DFT results

Calculations on B20 CoSi (P213) (+1.2% biaxial strain in the (001) plane) with PBEsol (remark: without LO-TO splitting) yield a top optical phonon of 434 cm⁻¹. In the lab, unstrained CoSi (B20 cubic, P213) shows a highest zone-centre phonon of 423.4 cm⁻¹ (single crystal, 40 K, inelastic neutron scattering).